Calculated properties

YZnSb in P63/mmc was studied in hybrid DFT (HSE06) (remark: doubtful: it includes the strain energy of another functional's geometry), where its formation energy from the elements equals -0.7 eV per atom.

Nb2Cr3Mo4 in P-3m1 was studied in DFT (r2SCAN), where its mass per unit volume equals 9.092 g/cm^3, its mean nearest-neighbour distance equals 2.635 Å, its a equals 4.363 Å, its cell length c equals 8.041 Å and its mean radius of the first coordination shell around the chromium site equals 2.801 Å.

Within hybrid DFT (HSE06), tetragonal Al2PdIr2FeTi2 in P-4m2, No. 115 is found to have a mean density of states in a window of roughly ±0.2 eV centred on EF of 0.251 states/eV per atom, a spin polarization near the Fermi level of 25.79 % and a largest local magnetic moment (spin contribution) of 1.295 Bohr magnetons.

Cu2CdPbTe4 in I-42m was studied in AM05, where its mean density of states in a window of roughly ±0.2 eV centred on EF equals 0.275 states/eV per atom.

Within DFT (LDA), tetragonal intermetallic VAg8 in I4/mmm, No. 139 (remark: doubtful: it includes the strain energy of another functional's geometry) is found to have a formation energy from the elements of 0.2 eV per atom.

Within DFT-PBEsol, YBiO4 in I41/amd (-0.8% biaxial strain in the (001) plane) is found to have an average electron effective mass of 0.23 m_0.

orthorhombic BaHfSe3 (barium hafnium selenide) in Amm2, No. 38 was studied in PET-MAD-S 1.6 (machine-learned potential), where its atomic volume equals 28 Å^3/atom.

L12 Ni3Ti was studied in MEAM (force field), where its incompressibility equals 155 GPa.

Within DFT-PBEsol, rhombohedral Mo2V2C3 (molybdenum vanadium carbide) in R3m, No. 160 (4 GPa) is found to have a mean density of states in a window of roughly ±0.2 eV centred on EF of 0.564 states/eV per atom.

cubic intermetallic AuAgSn4 in Fd-3m, No. 227 was studied in PET-OMat-S (machine-learned potential), where its Voigt–Reuss–Hill shear modulus equals 4.44 GPa, its Young's modulus E in the Hill approximation equals 12.98 GPa, its max. Γ phonon freq. (computed cell) equals 126.4 cm⁻¹, its configurational energy (P4/mmm ordering taken as zero) equals 0.148 meV per atom, its isotropic Poisson ratio (VRH) equals 0.460 and its polycrystalline longitudinal sound velocity equals 2.692 km/s.

tetragonal SiTe2 in I4/mcm, No. 140 (4.5 GPa) was studied in BEEF-vdW, where its mean density of states in a window of roughly ±0.2 eV centred on EF equals 0.448 states/eV per atom.

hexagonal MnNiGe (manganese nickel germanide) in P6_3/mmc, No. 194 was studied in PBEsol+SOC, where its net spin moment equals 0.9 μB per atom.

tetragonal Li4UO5 (lithium uranium oxide) in I4/m, No. 87 was studied in DFT (r2SCAN), where its a equals 6.689 Å, its cell length c equals 4.440 Å, its mass per unit volume equals 5.780 g/cm^3, its mean nearest-neighbour distance equals 2.034 Å, its minimum first-shell distance around U equals 2.017 Å and its d_max from U to its first coordination shell equals 2.220 Å. Experimentally, Li4UO5 (I4/m) has a = 6.72, c = 4.451 Å (298 K, powder X-ray diffraction).

tetragonal MoNi9As2 (molybdenum nickel arsenide) in P4/mmm, No. 123 ((110) plane strained biaxially by +3.6%) was studied in DFT (r2SCAN), where its (110) out-of-plane strain equals -2.708 %.

Within DFT (r2SCAN), tetragonal ordered Sn0.25Si0.75 in P-4m2, No. 115 is found to have a formation energy from the elements of 0.1 eV per atom.

GeSnO4 in C2 (at 5 GPa) was studied in DFT (r2SCAN), where its computed lowest direct band-gap energy E_dir equals 2.075 eV.